- ScLaSb [I4/mmm]: r2SCAN+rVV10 formation energy E_f calculated with spin–orbit coupling (SOC) -1.048 eV/atom, density of states at the Fermi level with spin-orbit coupling 0.71 per eV per atom
- NiCo4Zr5 [P4/mmm]: r2SCAN + spin-orbit coupling magnetocrystalline anisotropy coefficient -0.13 MJ/m³, MAE -0.032 meV per magnetic atom
- TiMnRuIr [F-43m]: r2SCAN + spin-orbit coupling magnetocrystalline anisotropy coefficient -0.77 MJ/m³, MAE -0.28 meV per magnetic atom
- barium germanate [P212121], arsenic at the germanium position, in the growth that favours it most: r2SCAN with HSE06 band edges formation energy at the VBM for charge state 0 2.01 eV
- AuS2Br2 [P-1]: r2SCAN+rVV10 shifted to the HSE06 gap index of refraction at 589 nm 2.07
- Cr2TiTe4 [C2/m]: r2SCAN + spin-orbit coupling magnetocrystalline anisotropy coefficient 0.64 MJ/m³, MAE 0.23 meV per magnetic atom, magnetocrystalline anisotropy field μ₀H_A 3.0 T, hardness parameter κ 1.67, theoretical (BH)_max 57 kJ/m³
- Au2ZnSiTe4 [I-42m]: r2SCAN+rVV10 electric field gradient V_zz at Si 0.51 ×10²¹ V/m²
- LaNiPdSn2 [P4/nmm]: DFT-r2SCAN A_U 0.57
- Fm-3m PbSe(110) grown on I41/a NbO2(100): r2SCAN+rVV10 with HSE06 band edges (remark: this method missed its lab check) conduction band step from NbO2 to PbSe -1.21 eV
- Pt5Ni4Mn [Pmmm]: r2SCAN + spin-orbit coupling μ_orb of Mn (spins ∥ b) 0.035 μ_B, orbital magnetic moment of manganese with spins along c 0.048 μ_B
- GaCu2Y5 [I4/mcm]: DFT-r2SCAN η of the EFG at Cu 0.31, electric field gradient V_zz at Ga -1.76 ×10²¹ V/m², η of the EFG at Ga 0.00
- β-manganese dioxide, at 600 K: r2SCAN+U frequency below which phonons contribute 90% of κ_L in 100 nm grains 370 cm⁻¹
- NbCo2 on α-Ga2O3(0001): DFT-r2SCAN interfacial energy γ 0.70 J/m^2
- PtCoW [Imm2]: DFT-r2SCAN electric field gradient V_zz at Pt -6.20 ×10²¹ V/m², η of the EFG at Pt 0.65
- Mg2ZrNi9 [R-3m]: r2SCAN + spin-orbit coupling Zr orbital moment for magnetization along the a axis -0.005 μ_B
- AmFr2O4 [I4/mmm]: r2SCAN shifted to the HSE06 gap direct contribution to the absorption coefficient at 589 nm 3.1 per μm
- Ag4TiSe4 [I-42m]: r2SCAN + spin-orbit coupling (remark: The undoped crystal's own electrons and holes change the coefficient by 10 μV/K or more up to 10¹⁸ per cm³ at 900 K, and the second set's often at heavier doping and lower temperature too. Those values hang on the gap, and on giving electrons and holes the same relaxation time. r2SCAN usually makes a gap too narrow. HSE06 gives these bands a gap of 1.92 eV) undoped c-axis Seebeck coefficient at 600 K -612 uV/K
- IrAgCsCl6 [P312]: r2SCAN+rVV10 absolute value of the spin moment μ_S at the Ag site (SOC included) 0.02 μ_B, absolute value of the spin moment μ_S at the Ir site (SOC included) 0.11 μ_B, spin contribution to the total magnetic moment with SOC 0.25 μB per formula unit
- hexagonal close-packed thulium: PBE0 average volume per atom 31 A^3/atom [observed: volume 30.10 Å³/atom (diffraction)]
- Pt2Mg3 [Immm]: DFT-r2SCAN electric field gradient V_zz at Pt -38.7 ×10²¹ V/m², η of the EFG at Pt 0.09
- Nd2CuS2O14Te2 [P-1], at 600 K: DFT-r2SCAN median mean free path of heat carriers 9.0 nm, thermal-conductivity-weighted median phonon lifetime 3.6 ps
- Ga3Pt4HfCa2 [P-4m2]: DFT-r2SCAN electric field gradient V_zz at Hf 6.67 ×10²¹ V/m²
- Mn6AlGe [P4/mmm]: DFT-r2SCAN Mn 3d partial density of states at the Fermi level per eV per Mn atom 0.53, Al 3p partial density of states at the Fermi level per eV per Al atom 0.15, Ge 4s partial density of states at the Fermi level per eV per Ge atom 0.001, Ge 4p partial density of states at the Fermi level per eV per Ge atom 0.10
- GaAuSrBa [Amm2], 197Au Mössbauer resonance: DFT-r2SCAN QS(Au) -3.35 mm/s, electric field gradient V_zz at Au -29.5 ×10²¹ V/m², η of the EFG at Au 0.67